{"compound": "CuRhSiS4", "space_group": "Imma, No. 74", "system": "neutral silicon self-interstitial (Si_i), 56-atom cell", "method": "DFT (LDA)", "theoretical max. energy gap near EF [eV]": 0.549, "theoretical energy gap between occupied and unoccupied states [eV]": 0.091}
{"compound": "NaSrLaBr6", "space_group": "P3, No. 143", "system": "neutral bromine-site vacancy (VBr) (next to 8 Br, 2 La, 1 Na and 1 Sr), 27-atom cell", "method": "DFT-PBEsol", "remark": "doubtful: two programs disagree under PBEsol", "theoretical max. energy gap near EF [eV]": 3.229}
{"compound": "β-GaS", "space_group": "P63/mmc", "system": "Sc substituting for Ga, 1 in 16", "method": "r2SCAN+D3(BJ)", "theoretical max. energy gap near EF [eV]": 1.637, "theoretical energy gap between occupied and unoccupied states [eV]": 1.637, "lab value": "undoped GaS (P63/mmc): band gap = 2.5 eV"}
{"compound": "argutite (germanium dioxide)", "system": "lead-for-germanium substitution (PbGe), 6.25% Pb", "method": "DFT-HSE06", "theoretical max. energy gap near EF [eV]": 3.390, "theoretical energy gap between occupied and unoccupied states [eV]": 3.390, "lab value": "undoped GeO2 (rutile, P42/mnm): band gap = 4.68 eV (10 K, optical absorption)"}
{"compound": "Tl5F3Br2", "space_group": "C2/m", "system": "S substituting for Br, 25% S", "method": "DFT-HSE06", "theoretical max. energy gap near EF [eV]": 1.636, "theoretical energy gap between occupied and unoccupied states [eV]": 0.482}
{"compound": "K3TaSeTe3", "space_group": "R3m, No. 160", "system": "neutral tantalum on the tellurium site (TaTe), 32-atom cell", "method": "DFT-HSE06", "theoretical max. energy gap near EF [eV]": 1.050, "theoretical energy gap between occupied and unoccupied states [eV]": 1.050, "total magnetic moment per cell [μB]": 3, "max. atomic spin moment ms [μB]": 1.246}
{"compound": "RbNaPtF6", "space_group": "P312, No. 149", "system": "neutral fluorine-site vacancy (VF), 27-atom cell", "method": "DFT-HSE06", "theoretical max. energy gap near EF [eV]": 3.294, "theoretical energy gap between occupied and unoccupied states [eV]": 3.294, "total magnetic moment per cell [μB]": 1, "max. atomic spin moment ms [μB]": 0.658}
{"compound": "ScIn2GaN4", "space_group": "R3m, No. 160", "system": "phosphorus-for-nitrogen substitution (PN) (next to 3 Ga and 3 In), 6.25% P", "method": "revPBE0", "theoretical max. energy gap near EF [eV]": 2.040, "theoretical energy gap between occupied and unoccupied states [eV]": 2.040}